Calculated properties

- NaCl-type InTe, [001] axis strained uniaxially by -3%: PBEsol (remark: without LO-TO splitting) highest-frequency Γ mode without LO–TO splitting 125 cm-1
- BN, sheet: PBEsol (remark: without LO-TO splitting) highest-frequency Γ mode without LO–TO splitting 1359 cm-1
- trigonal CdZrCSe (P3m1), [0001] axis strained uniaxially by +2%: SevenNet-l3i5 (machine-learned potential) (remark: without LO-TO splitting) highest-frequency Γ mode without LO–TO splitting 646 cm-1
- AgAlO2 (P3m1): MACE-MPA-0 (machine-learned potential) (remark: without LO-TO splitting) highest-frequency Γ mode without LO–TO splitting 882 cm-1 [measured: AgAlO2 (3-layer polytype, R-3m): highest zone-centre phonon 711 cm⁻¹ (powder, Raman)]
- ZnTe (P6422), +2.25% biaxial strain in the (0001) plane, other dimensions held: MACE-MPA-0 (machine-learned potential) (remark: without LO-TO splitting) highest-frequency Γ mode without LO–TO splitting 163 cm-1 [measured: unstrained ZnTe (zinc blende, F-43m): highest zone-centre phonon 177 cm⁻¹ (single crystal, 300 K, off-resonance Raman)]
- trigonal ordered Sn0.25Ge0.5625Si0.1875 (P3m1): r2SCAN (remark: without LO-TO splitting) highest-frequency Γ mode without LO–TO splitting 385 cm-1
- cuprite Cu2O, [111] axis strained uniaxially by +1.5%: MACE-MPA-0+D3(BJ) (machine-learned potential) (remark: without LO-TO splitting) highest-frequency Γ mode without LO–TO splitting 636 cm-1 [measured: unstrained Cu2O (Pn-3m): highest zone-centre phonon 79 meV, or 637 cm⁻¹ (Γ4- (Γ15-) mode)]
- orthorhombic B4NP3 (Pmm2): GFN1-xTB (tight binding) (remark: without LO-TO splitting) highest-frequency Γ mode without LO–TO splitting 870 cm-1
- tetragonal InLiO (P4/mmm), (110) in-plane biaxial strain of +1.6%, no out-of-plane cell relaxation: LDA (remark: without LO-TO splitting) highest-frequency Γ mode without LO–TO splitting 371 cm-1
- 3C-SiC (F-43m), +2% uniaxial strain along [001]: MACE-MPA-0 (machine-learned potential) (remark: without LO-TO splitting) highest-frequency Γ mode without LO–TO splitting 738 cm-1 [measured: unstrained SiC (3C (zinc blende), F-43m): highest zone-centre phonon 797.5 cm⁻¹ (292 K, FTIR reflectance)]
- zinc blende AlAs, [111] axis strained uniaxially by -0.75%: PBEsol (remark: without LO-TO splitting) highest-frequency Γ mode without LO–TO splitting 356 cm-1 [measured: unstrained AlAs (zinc blende, F-43m): highest zone-centre phonon 363 cm⁻¹ (Raman)]
- trigonal PdTe2 (P-3m1), (0001) biaxial strain, ε = +1.2%: PBEsol (remark: without LO-TO splitting) highest-frequency Γ mode without LO–TO splitting 180 cm-1
- trigonal MnFe2Ni (P3m1): SevenNet-0 (machine-learned potential) (remark: without LO-TO splitting) highest-frequency Γ mode without LO–TO splitting 403 cm-1
- tetragonal Fe5B2Ge (I4/mcm): PET-OMat-S (machine-learned potential) (remark: without LO-TO splitting) highest-frequency Γ mode without LO–TO splitting 590 cm-1
- Na4TiP2O9 (Cmme), +2% uniaxial strain along [001], other dimensions held: PET-OMAD-S (machine-learned potential) (remark: without LO-TO splitting) highest-frequency Γ mode without LO–TO splitting 1135 cm-1
- orthorhombic HfWSi4 (Amm2): PET-OMat-S (machine-learned potential) (remark: without LO-TO splitting) highest-frequency Γ mode without LO–TO splitting 399 cm-1
- hexagonal ordered Ge0.5Si0.5C (P-6m2), [0001] axis strained uniaxially by +0.5%: PBE+D3(BJ) (remark: without LO-TO splitting) highest-frequency Γ mode without LO–TO splitting 920 cm-1
- defect chalcopyrite ZnIn2Se4: PBEsol (remark: without LO-TO splitting) highest-frequency Γ mode without LO–TO splitting 216 cm-1
- trigonal NbMo2 (P-3m1), (0001) biaxial strain, ε = +2.4%: PBEsol (remark: without LO-TO splitting) highest-frequency Γ mode without LO–TO splitting 225 cm-1
- Hf4TiSi5 (Immm): PET-OMat-S (machine-learned potential) (remark: without LO-TO splitting) highest-frequency Γ mode without LO–TO splitting 350 cm-1
- tetragonal CdAs2 (I4_122), (001) biaxial strain, ε = +3%: PBEsol (remark: without LO-TO splitting) highest-frequency Γ mode without LO–TO splitting 249 cm-1
- B2NP (P-6m2): rev-vdW-DF2 (remark: without LO-TO splitting) highest-frequency Γ mode without LO–TO splitting 1317 cm-1
- zinc-blende CdTe (F-43m), +0.5% uniaxial strain along [111]: PBEsol (remark: without LO-TO splitting) highest-frequency Γ mode without LO–TO splitting 141 cm-1 [measured: unstrained CdTe (F-43m): highest zone-centre phonon 141 cm⁻¹ (Raman scattering)]
- Ga-I, (100) in-plane biaxial strain of +3.6%, no out-of-plane cell relaxation: SevenNet-l3i5 (machine-learned potential) (remark: without LO-TO splitting) highest-frequency Γ mode without LO–TO splitting 158 cm-1 [measured: unstrained Ga (Cmce): highest zone-centre phonon 246 cm⁻¹ (Raman scattering)]